First-principles data

In experiments on SnS2 (P-3m1), the smallest direct gap is 2.88 eV (optical measurement). We ran PBEsol0 on 2H-SnS2 in P-3m1 and found that its calculated smallest direct gap is 3.092 eV.

When Pb2SnTiO6 in Pmm2, #25 (+4.5% shear strain between [100] and [010]) is calculated with PBE, the electron effective mass m* is 0.82 m_e.

We ran LDA on In4NP3 in Amm2, #38 and found that its cell parameter a is 3.954 Å, its b-axis length is 7.967 Å, its unit-cell parameter c is 11.23 Å, its crystal density is 5.315 g/cm³ and its avg. NN distance rNN is 2.341 Å.

When InGaO3 in R32, #155 is calculated with PBEsol, the cell parameter a is 5.279 Å, the unit-cell parameter c is 13.90 Å, the crystal density is 6.907 g/cm³ and the avg. NN distance rNN is 2.029 Å.

When ordered CoP0.5Sb0.5 in P-6m2, #187 is calculated with PET-OMat-S (machine-learned potential), the K0 is 152 GPa.

We ran PBEsol+D3(BJ) on Li2AgSn in F-43m, #216 (at 10 GPa) and found that its density of states within about 0.2 eV of the Fermi energy is 0.218 states/eV per atom and its Fermi-surface average of vF is 11.32 10⁵ m/s.

When a 2D sheet of Bi3SbSe6 is calculated with PBE0@PBE, the ionization energy is 6.38 eV.

We ran r²SCAN on Na2Zn2O3 in P43212, #96 (-1% biaxial strain in the (100) plane) and found that its unit-cell parameter c is 9.266 Å, its crystal density is 4.245 g/cm³, its avg. NN distance rNN is 2.032 Å, its distance from sodium to the closest atom in its first coordination shell is 2.282 Å, its d_max from Na to its first coordination shell is 2.412 Å and its strain perpendicular to the (100) plane is 0.979 %.